DFT results

Q: What does r²SCAN give for Li3 S3 Sc2 Te3 Y1 (#157)?
A: The mean electronic relative permittivity is 6.419 and the long-wavelength refractive index (mean over directions) is 2.534.

Q: What does GGA-PBEsol give for Mo2 Ta1 W2 (#139)?
A: The lowest optical phonon at the zone centre (negative if imaginary) is 111.2 cm⁻¹, the resistivity from phonons at 300 K (in the basal plane) is 4.272 μΩ cm, the resistivity from phonons at 300 K (along c) is 5.309 μΩ cm, the electron-phonon coupling constant λ is 0.176 and the electrons' mean free path at 300 K is 25.63 nm.

Task: estimate the r²SCAN result for PbVAsO6 (P312).
Answer: theoretical smallest direct gap 0.599 eV

Q: What does GGA-PBEsol give for Re1 S8 Sn2 Ti1 (#12) (in the ZrReSn2S8 lattice)?
A: The lowest optical phonon at the zone centre (negative if imaginary) is -60.71 cm⁻¹.

Task: estimate the WC result for ZrTi5N6 (P-3m1).
Answer: density of states within about 0.4 eV of the Fermi level 0.399 states/eV per atom

Q: What does r²SCAN give for α-quartz GeO2?
A: The static permittivity is 6.
Measurements on GeO2 (phase not stated) find a static permittivity of 7.44 (in the basal plane, 298 K, infrared).

Task: estimate the HSE result for Ga1 N2 Sc1 (#99).
Answer: theoretical band gap 1.5 eV

Task: estimate the r²SCAN result for Cl4 Cu1 Ga1 (#82) ((001) plane strained biaxially by +1%).
Answer: volume 25 Å³ per atom
In experiments on unstrained Cl4 Cu1 Ga1 (P-42c), the volume is 24.90 Å³/atom (288 K, diffraction).

Q: What does GGA-PBEsol give for Ga3 V2 (#12)?
A: The energy of formation is -0.2 eV per atom.

Q: What does r2SCAN+rVV10 give for Al8 Cu3 Ni1 (#221) (remark: doubtful)?
A: The density of states within about 0.4 eV of the Fermi level is 0.269 states/eV per atom.

Q: What does GGA-PBEsol give for Na3VS2Se2 (Fmm2)?
A: The volume is 23 Å³ per atom.

Task: estimate the LDA result for C1 Hf2 N4 (#164).
Answer: mean electron mass 1.16 electron masses

Q: What does PET-MAD-S 1.6 (machine-learned potential) give for Lu2 Nb1 Se8 Ta1 (#3) (remark: doubtful: the cell is unstable against strain in DFT)?
A: The shear modulus (Hill average) is 27.43 GPa, the Young's modulus (Hill average) is 72.65 GPa, the Poisson's ratio (Hill average) is 0.324, the longitudinal speed of sound in a polycrystal is 3.847 km/s, the transverse speed of sound in a polycrystal is 1.962 km/s and the elastic Debye temperature is 225.7 K.

Task: estimate the SevenNet-l3i5 (machine-learned potential) result for Ge1 Ta1 (#62).
Answer: energy of formation -0.2 eV per atom

Q: What does GGA-PBEsol give for Be1 Mg3 S4 (#8)?
A: The energy of formation is -1.3 eV per atom.

Q: What does SevenNet-0 (machine-learned potential) give for F6 Hg1 Na1 Rb1 (#149)?
A: The energy of formation is -1.7 eV per atom.

Task: estimate the GGA-PBEsol result for Ag3 F1 S1 (#146).
Answer: volume 19 Å³ per atom

Task: estimate the HSE result for Heusler ZrPd2Al (#225).
Answer: mean Fermi velocity 4.937 10⁵ m/s

Q: What does optB88-vdW give for ScCuZn2 (Fm-3m) (remark: doubtful: it includes the strain energy of another functional's geometry)?
A: The energy of formation is -0.3 eV per atom.

Q: What does r²SCAN give for Al7NP6 (I-4m2) (on the lattice of Ga7NP6) (remark: without LO-TO splitting)?
A: The top optical phonon is 544 cm⁻¹.

Q: What does r²SCAN give for Y2InGaN4 (Amm2)?
A: The density is 5.514 g/cm³, the mean distance to the nearest neighbour is 2.099 Å, the lattice constant a is 3.571 Å, the lattice constant b is 7.156 Å, the lattice constant c is 9.861 Å and the mean distance from Y to its 4 nearest neighbours is 2.238 Å.

Task: estimate the GGA-PBEsol result for Al2 Ga2 N1 P3 (#160).
Answer: theoretical band gap 0.2 eV

Q: What does PET-MAD-S 1.6 (machine-learned potential) give for Cd1 Pb2 S1 Se2 (#36)?
A: The elastic Debye temperature is 150.6 K.

Task: estimate the GGA-PBEsol result for Ba2 Cu1 O3 (#71) (+1% [001] uniaxial strain, lateral dimensions fixed).
Answer: lowest optical phonon at the zone centre (negative if imaginary) 87.68 cm⁻¹

Task: estimate the GGA-PBEsol result for Ge1 Hf1 O8 Sn2 (#12).
Answer: volume 12 Å³ per atom

Q: What does B3LYP give for Co1 K1 O2 (#129) ((001) plane strained biaxially by -1%) (remark: not the ground state)?
A: The theoretical band gap is 2.8 eV.

Task: estimate the HISS result for Nb2 Ru1 (#140) (in the Nb2Fe lattice).
Answer: lowest optical phonon at the zone centre (negative if imaginary) 105.7 cm⁻¹

Q: What does PBEsol+DMFT give for Ba2 Hf1 Mn1 O6 (#225) (remark: not the ground state)?
A: The largest lasting moment of a d shell in the paramagnet is 2.978 μB and the largest instantaneous moment of a d shell is 3.180 μB.

Q: What does r²SCAN give for Al1 N2 Y1 (#10) (in the ScAlN2 lattice)?
A: The theoretical band gap is 0.6 eV.

Q: What does GGA-PBEsol give for Ta3Au2 (I4/mmm)?
A: The lowest optical phonon at the zone centre (negative if imaginary) is 95.44 cm⁻¹.

Task: estimate the HSE result for Ca4 Mg1 Se5 (#166).
Answer: theoretical smallest direct gap 3.764 eV

Q: What does SCAN give for F1 H1 La2 S1 Se1 (#156) ((1,1) superlattice)?
A: The energy of formation is -2.6 eV per atom.